Computed values

Crystal & Symmetry & Case & Functional & Remark & Electron work function [eV] & measured \\
\hline
fluorite-type CoSi$_2$(110) slab & Fm-3m, no. 225 & 5.6 Å thick & PW91 & - & 4.88 & CoSi2 (Fm-3m): work function 4.62 eV (polycrystal) \\
NbC(110) slab & F-43m, no. 216 & 3.4 Å thick & PBE & - & 4.22 & NbC (Fm-3m): work function 3.8 eV \\
PdZrWS$_6$ & Cm, no. 8 & 2D sheet, 1 monolayer & PBE+D3(BJ) & doubtful & 5.87 & - \\
MnP-type PdSi(100) slab & Pnma, no. 62 & 8.4 Å thick & PBE & - & 4.80 & - \\
CoCu(11-20) slab & P-6m2, no. 187 & 4.9 Å thick & RPBE & - & 4.27 & - \\
Cu3Au-type TiPt$_3$(111) slab & - & 9.0 Å thick & PBEsol & - & 5.36 & work function 5.02 eV (single crystal, (111) face, ultraviolet photoelectron spectroscopy) \\
Ni2MnGa & - & (100) film, about 8 Å thick ({110} on the underlying tetragonal axes) & PBE & - & 4.45 & - \\
rutile VO2 & P42/mnm & (100) surface, 11.3 Å film & PBE & - & 5.72 & VO2 (P21/c): work function 4.81 eV \\
t-Te(10-11) slab & - & 8.4 Å thick & PBEsol & - & 5.31 & Te (A8, P3121): work function 4.76 eV (photoelectric) \\
Au$_2$InSn(100) slab & Pmn2$_1$, no. 31 & 6.1 Å thick & PBE & - & 4.15 & - \\
rock-salt TaC(001) slab & Fm-3m, no. 225 & 4.5 Å thick & PBE & - & 3.26 & work function 4.3 eV ((001) face, experiment quoted from Aizawa) \\
rock-salt ZrN(110) slab & - & 14.5 Å thick & PBE & - & 2.71 & ZrN (Fm-3m): work function 3.9 eV \\